1. TaVC2 (Pmmn): MACE-MPA-0 (machine-learned potential) (remark: without LO-TO splitting) top optical phonon 651 cm-1
2. AlBAsSb (R3m, rhombohedral): PBEsol computed band gap 0.0 eV
3. Y2PtAg (P4/mmm): r2SCAN energy of formation -0.8 eV/atom
4. WNbAsP (Imm2, orthorhombic): r²SCAN+D3(BJ)-ATM energy of formation -0.6 eV/atom
5. Si (Ia3̄, cubic), (001) in-plane biaxial strain of -3%, no out-of-plane cell relaxation: SCC-DFTB (tight binding) energy relative to the unstrained cell 27.71 meV/atom, mean in-plane stress, positive in tension -8.508 GPa
6. wurtzite AlAs (P63mc): B1WC computed band gap 2.5 eV; vs measured: AlAs (F-43m): band gap 2.16 eV
7. scheelite-type MoCaO₄ (I4₁/a, tetragonal), (001) in-plane biaxial strain of +1%: optB86b-vdW+U volume 13 Å³/atom; vs measured: unstrained MoCaO4 (I41/a): volume 12.99 Å³/atom (298 K, diffraction)
8. Ga₂PtRu (P4/mmm, tetragonal): PET-MAD-S 1.6 (machine-learned potential) bulk modulus 200 GPa
9. Ag₄V (C2/m, monoclinic): PET-OMat-S (machine-learned potential) energy of formation 0.2 eV/atom
10. D019 SnFe₃, +1% [11̄00] uniaxial strain: r2SCAN net moment 2.0 μB/atom; vs measured: SnFe3 (P63/mmc): net moment 1.7 μB/atom (at 2 K, by SQUID magnetometry, on a single crystal)
11. beta-HgS, +1% [001] uniaxial strain, lateral dimensions fixed: r2SCAN mean distance to the nearest neighbour 2.576 Å, shortest distance from Hg to its first shell of neighbours 2.576 Å, longest distance from Hg to its first shell of neighbours 2.576 Å
12. ThCr2Si2-type Rh₂BaAs₂: r²SCAN+D3(BJ)+SOC computed band gap 0.0 eV
13. MgMn2O3 (C2/m): PBEsol+DMFT largest lasting moment of a d shell in the paramagnet 4.832 μB, largest instantaneous moment of a d shell 4.848 μB
14. ZnAgCu₂ (P4/mmm, tetragonal): PBEsol computed band gap 0.0 eV
15. Cu₃CdY₂ (P4mm, tetragonal): r2SCAN density of states within about 0.2 eV of the Fermi level 0.271 states/eV per atom, Drude plasma energy (mean over directions) 3.768 eV, Drude plasma energy (in the basal plane) 4.177 eV, Drude plasma energy (along c) 2.774 eV, resistivity times mean free path, ρλ (mean over directions) 24.45 10⁻¹⁶ Ω m², resistivity times mean free path, ρλ (in the basal plane) 20.47 10⁻¹⁶ Ω m²
16. MgZr2Ge (P4/mmm): PBEsol (remark: without LO-TO splitting) top optical phonon 317 cm-1
17. TaHfGe (Fmmm, orthorhombic): r2SCAN electron-phonon coupling constant λ 0.403, electrons' mean free path at 300 K 4.949 nm
18. ScSb₃Se₂Te₄ (Pm, monoclinic): rVV10 (remark: doubtful) hole mass (harmonic mean over directions) 0.188 m_e
19. Cr2Pd (P4/nmm), at 2 GPa: MS-B86bl computed band gap 0.0 eV
20. 2H-GaAs: r2SCAN highest zone-centre vibration of the computed cell 266.9 cm⁻¹
21. Ni₂NbCd (P4/mmm, tetragonal): PBEsol (remark: doubtful) mean Fermi velocity 3.793 10⁵ m/s
22. AlB₃N₄ (P4̄m2, tetragonal), (001) in-plane biaxial strain of +3.6%: LDA energy relative to the unstrained cell 36.15 meV/atom, mean in-plane stress, positive in tension 22.37 GPa
23. BaSrCu4O4 (I-4m2): r2SCAN (remark: doubtful: two programs disagree under PBEsol) lattice constant c 9.932 Å
24. VFeAg₂S₄ (Amm2, orthorhombic): r2SCAN (remark: not the ground state) density of states within about 0.4 eV of the Fermi level 0.359 states/eV per atom, spin polarisation near the Fermi level 50.08 %, shear modulus (Hill average) 13.79 GPa, Young's modulus (Hill average) 38.67 GPa, highest zone-centre vibration of the computed cell 390.3 cm⁻¹, largest spin moment on one atom 3.570 μB
25. Mg3Cu2Tl (P4/mmm): r2SCAN (remark: doubtful: the k-mesh, or the interpolation on it, may be too coarse; without LO-TO splitting) top optical phonon 270 cm-1
26. CoY₂Ge₃ (Cm, monoclinic): N12 energy of formation -0.8 eV/atom
27. ZnAu₂Ni (P4/mmm, tetragonal): MACE-MPA-0 (machine-learned potential) volume 15 Å³/atom
28. GaIrV₆ (Pm3̄, cubic): HSE06 lowest optical phonon at the zone centre (negative if imaginary) 131.9 cm⁻¹
29. Sr₂Ca₂Mg₂P₂BiSb (Cm, monoclinic): r2SCAN density 3.986 g/cm³, mean distance to the nearest neighbour 2.810 Å, lattice constant a 16.86 Å, lattice constant b 4.444 Å, lattice constant c 7.746 Å, β of the conventional cell 90.36 °
30. AlLiC₂O₆ (R3̄, rhombohedral): r2SCAN mean electron mass 1.13 m_e
31. SnSrCs₂Te₄ (I4̄2m, tetragonal): r2SCAN energy of formation -1.1 eV/atom
32. MgCaGe (P6₃/mmc, hexagonal): HISS (remark: without LO-TO splitting) top optical phonon 311 cm-1